Simulation summary

CdZn2Te3 (P3m1), (11-20) surface, 4.5 Å film by HSE06@PBE => computed minimum direct band gap 2.895 eV
hcp Li (P63/mmc), (0001) surface, 5.0 Å film by DFT-LDA => work function Φ 3.51 eV [experiment: Li (phase not stated): work function = 2.9 eV (polycrystal, flagged as not well substantiated, field emission)]
magnesium zinc oxide (Mg4ZnO5) (Immm) by DFT-LDA (remark: doubtful) => orientationally averaged effective hole mass (harmonic average) 2.181 m₀
S1 Se1 W1 (P-3m1), 2D form, thickness 1 layer by DFT-LDA => computed band gap 1.83 eV [experiment: S1 Se1 W1 (P3m1): optical gap = 1.9 eV (film, 1 layer, 0 K, photoluminescence)]
Hf1 O6 Pb1 Sr1 Ti1 (I-4) by PBE+U (remark: doubtful: it includes the strain energy of another functional's geometry) => enthalpy of mixing ΔH_mix from the I4/m end members Sr2HfTiO6 and Pb2HfTiO6 -0.625 meV per atom
intermetallic TaW (Cmmm), (010) facet, 6.9 Å slab by GGA-PBE => nearest-neighbor distance averaged over all atoms 2.758 angstrom, slab thickness d between the centres of the outermost atoms 4.670 angstrom, shortest interatomic distance 2.724 angstrom
tungsten molybdenum silicide (W2MoSi6) (C2/m), (100) facet, 11.8 Å slab by GGA-PBE (remark: doubtful: it includes the strain energy of another functional's geometry) => specific surface energy 2.45 J/m²
BiInO3 (Pnma), (100) surface, 6.1 Å film by GGA-PBE => electron affinity χ 3.77 eV
cadmium selenide (CdSe), (110) surface slab, thickness of about 9 Å, with substitution of the outermost Se by Te by DFT-LDA => IP 5.44 eV
rock-salt ScN (Fm-3m) by GGA-PBEsol => E_form -2.11 eV/atom [experiment: formation enthalpy = -284.5 kJ/mol (single crystal, 298 K)]
Ge6 Pb2 Si3 Sn1 (P31m) by GGA-PBEsol => computed gap between the highest occupied and lowest unoccupied levels 0.000 eV
Sb2 Se3 (Pnma), 2D form, thickness 1 layer by HSE06+D3(BJ) => computed minimum direct band gap 1.386 eV [experiment: bulk Sb2 Se3 (orthorhombic, Pnma): smallest direct gap = 1.17 eV (298 K)]
Au2 I2 P1 Te3 (Pm) by GGA-PBEsol => density ρ 7.814 g/cm^3, nearest-neighbor distance averaged over all atoms 2.753 angstrom, cell parameter a 4.507 angstrom, b 4.010 angstrom, lattice parameter c 12.49 angstrom, conventional-cell β 92.44 deg
Ge1 S2 Se2 Sn1 (Cm), 2D form, thickness 1 layer by revPBE+D3(BJ) => electron affinity χ 5.64 eV
monoclinic GaAlO3 (C2/m) by PBEsol+D3(BJ) (remark: doubtful: it includes the strain energy of another functional's geometry) => E_form -2.49 eV/atom
rubidium magnesium zinc hydride (Rb2MgZnH6) (Fm-3m) by GGA-PBEsol => cell volume per atom 12.6 Å³/atom